DFT results

formula & space group & system & observed & theory & remark & result \\
\hline
LiSe6Ti3 & P-3m1 & under biaxial strain of +2.4% in the (0001) plane, other dimensions fixed & - & PBE+D3(BJ) & - & D(E) averaged from about 0.2 eV below to about 0.2 eV above EF 0.479 states/eV per atom; E(ε) − E(0) 10.37 meV per atom; average in-plane normal stress (+ tensile, − compressive) 3.398 GPa \\
Si5GeN8 & Pm & -3% biaxial strain in the (001) plane & - & r2SCAN & - & cell parameter a 7.430 Å; length of lattice vector b 2.846 Å; cell length c 7.758 Å; density 3.749 g/cc; mean NN distance 1.717 Å; minimum first-shell coordination distance d_min of Ge 1.782 Å \\
zinc germanium nitride & R3m & under uniaxial strain of +1% in the [0001] direction & unstrained ZnGeN2 (Pna21): highest zone-centre phonon = 785.9 cm⁻¹ (single crystal, polarized micro-Raman) & PET-OMAD-S+D3(BJ) (machine-learned potential) & without LO-TO splitting & highest-frequency Γ mode without LO–TO splitting 772 1/cm \\
Pb3S2Se2Sr & R-3m & - & - & PBE & - & average volume per atom 29.1 A^3/atom \\
Sn2Te8TiZr & P2/m & - & - & r2SCAN & - & D(E) averaged from about 0.4 eV below to about 0.4 eV above EF 0.468 states/eV per atom \\
rutile TiO2 & P42/mnm & +3% shear strain between [001] and [100] & unstrained TiO2 (rutile, P42/mnm): smallest direct gap = 3.2 eV & HSE03 & - & theoretical direct band gap 3.087 eV \\
W3MoO12 & I4mm & +1.6% uniaxial strain along [001] & - & rev-vdW-DF2 & - & theoretical direct band gap 0.303 eV \\
FeTe2Zn & Pmmm & - & - & MACE-MPA-0 (machine-learned potential) & doubtful & maximum phonon frequency at Γ (simulation cell) 136.6 1/cm \\